PBEsol predicts that rhombohedral AlCu2Ca in R-3m, no. 166 has a min. optical phonon freq. at Γ (imag. as negative) of 115.9 1/cm.

PET-OMat-S (machine-learned potential) gives MgAg2SiS2TeSe in Cc a min. optical phonon freq. at Γ (imag. as negative) of 26.53 1/cm.

LDA gives cubic NbHfPb2O6 in Fm-3m, no. 225 a min. optical phonon freq. at Γ (imag. as negative) of -88.63 1/cm.

PBEsol gives Cu2HgSnSeS2Te in Cm a min. optical phonon freq. at Γ (imag. as negative) of 35.19 1/cm.

PET-OMat-S (machine-learned potential) predicts that rhombohedral HfCdMg3O6 in R3m, no. 160 has a min. optical phonon freq. at Γ (imag. as negative) of 43.47 1/cm.

PET-OMat-S (machine-learned potential) gives orthorhombic PdPtLa2 in Pmc2_1, no. 26 a min. optical phonon freq. at Γ (imag. as negative) of 49.44 1/cm.

PET-OMAD-S (machine-learned potential) predicts that rhombohedral ordered Mg0.5Zn0.5S0.25Te0.75 in R3m, no. 160 has a min. optical phonon freq. at Γ (imag. as negative) of 28.55 1/cm.

SevenNet-l3i5 (machine-learned potential) gives tetragonal PbZn8 in I4/mmm, no. 139 a min. optical phonon freq. at Γ (imag. as negative) of -32.31 1/cm.

MACE-MPA-0 (machine-learned potential) predicts that Ru2Ge in P-62m has a min. optical phonon freq. at Γ (imag. as negative) of 44.07 1/cm.

PBEsol predicts that orthorhombic InB4N5 in Imm2, no. 44 has a min. optical phonon freq. at Γ (imag. as negative) of 158.6 1/cm, an absorption edge at α = 10 μm⁻¹ of 4.023 eV, a reflectivity at 589 nm of 18.37 %, an optical constant n at 589 nm of 2.500, a 589 nm extinction coefficient of 0.003 and an optical constant n at 193 nm of 2.744.

PET-OMAD-S (machine-learned potential) predicts that rhombohedral Hg3CdBe3S7 in R3m, no. 160 has a min. optical phonon freq. at Γ (imag. as negative) of 13.13 1/cm.

CHGNet 0.3.0 (machine-learned potential) gives Cs2CrOBr5 in I4mm a min. optical phonon freq. at Γ (imag. as negative) of 15.66 1/cm.

PBEsol gives cubic LiNi4Hf in F-43m, no. 216 a min. optical phonon freq. at Γ (imag. as negative) of 121.1 1/cm.

EAM (force field) gives orthorhombic Pt6CoFe5 in Immm, no. 71 a min. optical phonon freq. at Γ (imag. as negative) of 65.25 1/cm.

PBEsol gives α-cristobalite SiO2 in P41212 a min. optical phonon freq. at Γ (imag. as negative) of 43.92 1/cm, an orientationally averaged electronic relative permittivity εr,∞ of 2.252, a long-wavelength index of refraction (isotropic average) of 1.501 and an extraordinary minus ordinary refractive index of -0.004. Experiment gives it an electronic permittivity of 2.21 (in the basal plane), a refractive index of 1.48 (low (α) cristobalite, at 589 nm, mean index) and a size of the birefringence of 0.003 (β-cristobalite (low), at 589 nm).

MACE-MPA-0 (machine-learned potential) gives monoclinic Cu4PtRh3 in P2/m, no. 10 a min. optical phonon freq. at Γ (imag. as negative) of 80.29 1/cm.

PET-OMat-S (machine-learned potential) gives monoclinic Pd10VTi in C2/m, no. 12 a min. optical phonon freq. at Γ (imag. as negative) of 62.58 1/cm.

MACE-MPA-0 (machine-learned potential) gives tetragonal ZnAlSbO in P4/nmm, no. 129 a min. optical phonon freq. at Γ (imag. as negative) of -51.32 1/cm.

MACE-MPA-0 (machine-learned potential) predicts that tetragonal ZnHg2PbTe4 in I-4, no. 82 has a min. optical phonon freq. at Γ (imag. as negative) of 18.84 1/cm.

MACE-MPA-0 (machine-learned potential) gives monoclinic LaCa2AsO6 in P2_1/c, no. 14 a min. optical phonon freq. at Γ (imag. as negative) of 68.76 1/cm.

SevenNet-l3i5 (machine-learned potential) predicts that trigonal Sc2RuBi3O9 in P-3m1, no. 164 has a min. optical phonon freq. at Γ (imag. as negative) of -208.4 1/cm.

PBEsol predicts that orthorhombic V2HgO6 in Amm2, no. 38 has a min. optical phonon freq. at Γ (imag. as negative) of 31.51 1/cm.

MACE-MPA-0 (machine-learned potential) predicts that orthorhombic CoBa4 in Fdd2, no. 43 has a min. optical phonon freq. at Γ (imag. as negative) of 29.37 1/cm.

PBEsol gives hexagonal CrMn2B6 in P6/mmm, no. 191 a min. optical phonon freq. at Γ (imag. as negative) of 146.0 1/cm.